First-principles data

Crystal  Symmetry  System  Method  Remark  Result  measured
B2 AlPt  -  -  MACE-MPA-0 (machine-learned potential)  -  ΔE_f -0.93 eV/atom  AlPt (P213): formation enthalpy = -199.9 kJ/mol (quoted from the de Boer and Pretorius compilations)
NbMoS₂Se₂  #187  chromium-on-molybdenum substitution, 1 of 4 replaced  rev-vdW-DF2  -  DOS near E_F (about ±0.4 eV) 0.522 states/eV per atom  -
Cu₃Se₂  #8  indium-on-copper substitution (7-fold site), 1 of 18 replaced  optB88-vdW  -  DOS near E_F (about ±0.4 eV) 0.499 states/eV per atom  -
ordered Ga₀.₅In₁.₅O₃  #146  silicon-on-indium substitution (site 2 of 3), 1 of 12 replaced  LDA  doubtful: it includes the strain energy of another functional's geometry  substitution energy E_sub -1.85 eV  -
AgCuAl2  Pmmm  (110) surface, 6.1 Å film  LDA  doubtful: it includes the strain energy of another functional's geometry  surface energy σ 1.32 J/m²  -
ordered In₀.₅Al₀.₅N  #156  -  PBEsol  -  lattice constant a 3.318 Å; unit-cell parameter c 16.25 Å  -
RhCo  #166  -  PBE  -  ΔE_f 0.07 eV/atom  -
ordered Sn₀.₂₅Si₀.₇₅  #160  neutral interstitial copper, calculated in a cell of 28 atoms  mBJ  -  calculated width of the largest electronic gap close to E_F 0.419 eV; calculated HOMO-LUMO energy gap ΔE_HL 0.000 eV  -
TaNb₂C₃  #10  neutral missing niobium atom (site 3 of 3), calculated in a cell of 24 atoms  r2SCAN+SOC  -  DOS near E_F (about ±0.4 eV) 0.294 states/eV per atom  -
Th4As3P  Im-3m  -  r2SCAN  -  ΔE_f -1.26 eV/atom  -
SnSeS  #74  -  PET-MAD-S 1.6 (machine-learned potential)  -  mean atomic volume 25.3 Å³ per atom  -
VZn3  Pm-3m  (111) surface, 6.5 Å film  SevenNet-0 (machine-learned potential)  -  surface energy σ 1.17 J/m²  -
ordered Mg₀.₇₅Zn₀.₂₅O  #221  gallium-on-magnesium substitution, 1 of 12 replaced  B3LYP  doubtful: the moment doesn't fit the electron count, so bands are partly filled on this k-mesh  calculated width of the largest electronic gap close to E_F 3.187 eV; calculated HOMO-LUMO energy gap ΔE_HL 0.000 eV; net spin magnetization integrated over the cell 0.750 μ_B; max. atomic spin moment m_s 0.162 μ_B  -
ordered In₀.₅Ga₀.₅Se  #123  (110) face, 8.6 Å thick  PBE  -  work function 4.58 eV  -
MgGeN₂  #156  (11-20) face, 16.0 Å thick  PBEsol  -  conduction band minimum below the vacuum level 4.06 eV  -
PtS  -  thin (101)-oriented layer, t ≈ 9 Å, outermost S atoms replaced with Te  PBEsol  -  work function 4.76 eV  -